Calculated properties

As measured, In0.25Ga0.75N (alloy, P63mc) has a band gap of 2.55 eV (film, 105 nm, 295 K, optical transmission). We ran PBE0 on ordered In0.25Ga0.75N in P3m1, #156 and found that its computed minimum direct band gap is 2.519 eV.

When HfGeSi2O8 in Pm, #6 is calculated with r²SCAN+D3(BJ)-ATM, the formation energy from the elements is -2.74 eV per atom.